formula & symmetry & functional & remark & formation energy from the elements [eV/atom] & observed \\
\hline
rhombohedral KNbO3 & R3m & SevenNet-0+D3(BJ) (machine-learned potential) & - & -2.54 & KNbO3 (orthorhombic perovskite, Amm2): formation enthalpy = -1336 kJ/mol, or -2.769 eV/atom (powder, 298 K, oxide melt solution calorimetry with thermochemical cycle) \\
InAlSe$_3$ & Cmc2$_1$, orthorhombic & PBEsol+D3(BJ) & doubtful: it includes the strain energy of another functional's geometry & -0.60 & - \\
ZrNiAuAl & P-3m1 & LDA & doubtful: it includes the strain energy of another functional's geometry & -0.64 & - \\
Lu$_4$PdAuCu$_2$ & Pm, monoclinic & HSE & - & -0.63 & - \\
rhombohedral LaGaO3 & R-3c & GGA-PBEsol & - & -2.77 & - \\
ZrSnPtSe3Te3 & Cm & PET-OMAD-S (machine-learned potential) & doubtful: it includes the strain energy of another functional's geometry & -0.48 & - \\
AuAgBiSe$_3$ & P2$_1$/m, monoclinic & GGA-PBEsol & - & -0.13 & - \\
VMoSe$_3$Te & Imm2, orthorhombic & rev-vdW-DF2 & - & -0.58 & - \\
Ta$_4$Pt$_4$Si$_3$Ge & Pm, monoclinic & SevenNet-0 (machine-learned potential) & - & -0.70 & - \\
Y5Ir2Sb & I4/mcm & WC & doubtful: it includes the strain energy of another functional's geometry & -0.83 & - \\
ScAuCuGa & F-43m, cubic & PET-OMAD-S (machine-learned potential) & - & -0.52 & - \\
K$_3$Na$_3$Bi$_2$ & P3m1, trigonal & HSE & - & -0.45 & - \\
TeSe$_3$O$_8$ & C2, monoclinic & GGA-PBEsol & - & -0.82 & - \\
NiAs-type niobium monosulfide & - & PET-OMat-S (machine-learned potential) & - & -0.90 & - \\
YAgAl$_4$Ge$_2$ & R-3m, rhombohedral & GGA-PBEsol & - & -0.30 & - \\
Pb$_4$STe$_3$ & C2/m, monoclinic & LDA & - & -0.41 & - \\